DFT results

formula	space group	method	volume per atom [Å3/atom]	observed
zinc-blende GaN	F-43m	PBE	12	GaN (P63mc): volume = 11.52 Å³/atom (diffraction)
orthorhombic GeBi2Se2Te2	Pmm2, no. 25	MACE-MPA-0 (machine-learned potential)	32	-
monoclinic Nb2YLaO8	C2, no. 5	LDA	12	-
Ti2SiGe	C2/m	PBEsol	15	-